Calculated properties

MgZnF4 (100) surface in Cmmm, 10.1 Å thick; PBE; ionization energy: 8.74 eV
indium mononitride (110) surface in F-43m, 10.6 Å thick; PBEsol; ionization energy: 5.28 eV
ZrS3, sheet; PBE; ionization energy: 5.94 eV
hexagonal WO3 in P6/mmm, (11-20) surface, 8.7 Å film; AM05; ionization energy: 6.73 eV
MgZn2Te3, (100) surface slab, around 11 Å thick, {110} surface in the parent cubic setting, substitutional O on the outermost Te sites; r2SCAN+D3(BJ); ionization energy: 4.19 eV
B1 zinc monoxide (110) surface, 6.0 Å thick; PBEsol+D3(BJ); ionization energy: 4.99 eV; vs experiment: ZnO (P63mc): ionisation energy = 7.82 eV (photothreshold)
GeSiO4 (100) surface in Pmn21, 4.2 Å thick; LDA; ionization energy: 7.54 eV
Sb4SSeTe4 in Pm, two-dimensional (2D) nanosheet, 2 ML; PBE+D3 (remark: doubtful); ionization energy: 5.33 eV
ditantalum pentoxide (100) surface in Cmmm, 7.7 Å thick; r2SCAN; ionization energy: 6.75 eV
cinnabar-type mercury(II) selenide (10-10) surface in P3121, 13.5 Å thick; LDA; ionization energy: 6.01 eV; vs experiment: HgSe (F-43m): ionisation energy = 5.8 eV (photoelectric threshold)
w-aluminium nitride (11-20) surface, 6.2 Å thick; HSE06@PBE; ionization energy: 6.77 eV; vs experiment: AlN (P63mc): ionisation energy = 9.5 eV (air-exposed epitaxial film, unchanged after sputter and anneal, synchrotron ARUPS)
boron nitride, tin on the boron site (Sn(B)) in a sheet, 1 out of 16; PBEsol (remark: doubtful); ionization energy: 5.35 eV
scheelite strontium tungsten oxide (001) surface in I41/a, 11.8 Å thick; PBEsol; ionization energy: 7.20 eV
InSbSeTe2 in R3m, two-dimensional (2D) nanosheet, 1-layer-thick film; r2SCAN+D3(BJ); ionization energy: 5.61 eV
Mg2Cl3Br (11-20) surface in P-6m2, 10.8 Å thick; HSE03; ionization energy: 7.33 eV
α-germanium(II) selenide in Pnma, two-dimensional (2D) nanosheet, 2 ML; HSE06; ionization energy: 4.83 eV; vs experiment: GeSe (orthorhombic (GeS-type, Pnma)): ionisation energy = 5.47 eV (photoemission)
SnPtSeS3, two-dimensional (2D) nanosheet; PBEsol; ionization energy: 5.71 eV
SnS2 in I-42d, (110) surface, 15.2 Å film; rVV10; ionization energy: 6.65 eV; vs experiment: SnS2 (P-3m1): ionisation energy = 6.44 eV (single crystal, 300 K, slight surface contamination, possible band bending, XPS)
SnGe3 (100) surface in Pmn21, 4.2 Å film with H-terminated surfaces; PBE; ionization energy: 5.38 eV
t-hafnium(IV) oxide (100) surface, 3.6 Å thick; PBE; ionization energy: 6.16 eV
wurtzite CdSe in P63mc, (10-10) surface, 7.4 Å film; rVV10; ionization energy: 5.63 eV; vs experiment: CdSe (wurtzite, P63mc): ionisation energy = 6.62 eV (photothreshold)
SnGeH, two-dimensional (2D) nanosheet, chlorine replacing the outermost hydrogen; PBEsol (remark: doubtful: the k-points may have missed a band edge, or a crossing of bands); ionization energy: 6.29 eV
BaZn2As2, (101) surface slab, ~12 Å thick, indexed on the ordered crystal's axes; PBEsol; ionization energy: 4.42 eV
dicopper tin trisulfide (010) surface in Cc, 11.4 Å thick; PBE; ionization energy: 4.86 eV; vs experiment: Cu2SnS3 (Cc): ionisation energy = 5.18 eV (powder, photoemission yield spectroscopy)